According to HSE, monoclinic Li5CdO3 (space group P2/c) has a calculated bandgap energy of 1.79 eV.
According to r2SCAN+rVV10, monoclinic Li2AgBiBr6 (space group C2) has a mean atomic volume of 27.0 A^3/atom.
At the HSE level, orthorhombic TaO2F (space group Pmma) shows a formation energy per atom of -3.13 eV/atom.
According to r2SCAN+rVV10 with independent particles and HSE06's gap, at long wavelengths, Na2Te2 (space group Pbam) has a zero-frequency birefringence at the independent-particle level of 1.843 and a zero-frequency IPA refractive index n(0) of 3.24.
At the HSE level, rhombohedral InSiS (space group R-3m) shows a mean atomic volume of 26.1 A^3/atom.
According to r²SCAN, hexagonal LaVGe3 (space group P63/mmc) has an absorption length at 30.4 nm (TDDFT) of 35.9 nm, an absorption length at 58.4 nm (TDDFT) of 17.3 nm, a reflectivity at 30.4 nm (TDDFT) of 0.28 %, a reflectivity at 58.4 nm (TDDFT) of 3.5 % and an α⁻¹(30.4 nm)/α⁻¹(58.4 nm) of 2.1.
According to HSE, monoclinic BiAuO2 (space group C2/m) has a calculated minimum direct band gap of 2.36 eV.
According to HSE, monoclinic KNaTiO3 (space group C2/c) (remark: without LO-TO splitting) has a highest phonon wavenumber at q = 0 (without LO–TO splitting) of 820 cm⁻¹.
According to r2SCAN+rVV10, triclinic Re3Se4Cl (space group P-1) has a largest principal effective mass of holes of 1.92 m_e, an energy separation between the highest and second-highest valence bands at the VBM k-point of 0.14 eV, a minimum energy separation to the next conduction band for states near the CBM of 0.35 eV, a smallest energy separation to the next band among states near the valence band maximum of 0.03 eV and a mean conduction-band effective mass parallel to the layers of 1.35 m_e.
At the r2SCAN+rVV10 level, LaBiO2Te (space group I4mm) shows a magnetization M of 0.00 μB/atom.
At the PBEsol, at 300 K with vibrations level, tetragonal LaNbO4 (space group I41/amd) shows a vibrationally corrected PBEsol equilibrium volume at room temperature of 16.28 A^3/atom. Measurements on LaNbO4 (C2/c) find a volume of 13.95 Å³/atom (diffraction).
According to r2SCAN+rVV10, AgPb2Br5 (space group C2/c) has a calculated bandgap energy of 2.31 eV.
According to r²SCAN, orthorhombic Ca2NiRhN2 (space group Pmmm) has a magnetization M of 0.00 μB/atom.
According to r²SCAN, KBr2Cl (space group P21/m) has a ρ of 2.71 g/cm3, an energy above the lowest-energy combination of other phases of 5 meV per atom and a cohesive energy per atom of 2.32 eV/atom.
According to GGA-PBEsol, C14 Laves phase Na2Ba (space group P63/mmc) has an average linear CTE at room temperature from full quasi-harmonic PBEsol calculations of 44.4 ppm/°C and a degree of compensation of positive thermal expansion by NTE modes at room temperature, calculated with PBEsol of 0.0 %.
At the the learned potential PET-MAD level, monoclinic LiSr2GeN2 (space group P21/m) shows an E(lowest other structure found) − E(crystal) from an ML potential at its own optimized geometries of 41 meV per atom.
At the r²SCAN level, trigonal YMgPS (space group P3m1) shows a formation energy per atom of -1.68 eV/atom.
According to r²SCAN, hexagonal CsMgCl3 (space group P63/mmc) has a mean atomic volume of 28.6 A^3/atom.
According to HSE, pyrargyrite (Ag3SbS3) (space group R3c) has a calculated bandgap energy of 1.65 eV. Experiment gives it an optical gap of 1.93 eV (pyrargyrite, single crystal, 300 K, synthetic crystal, absorption edge).
At the r²SCAN level, tetragonal PtAuZn2 (space group P4/mmm) shows a formation energy per atom of -0.42 eV/atom.
According to r²SCAN, cubic MgIr3B (space group Pm-3m) has a magnetization M of 0.00 μB/atom.
At the r²SCAN level, rhombohedral KHf3N4 (space group R-3m) shows a magnetization M of 0.00 μB/atom.
At the r²SCAN level, hexagonal HfCu2 (space group P6/mmm) shows a formation energy per atom of -0.14 eV/atom.
According to r²SCAN, rhombohedral Hf4CN2S2 (space group R-3m) has a mean atomic volume of 14.6 A^3/atom.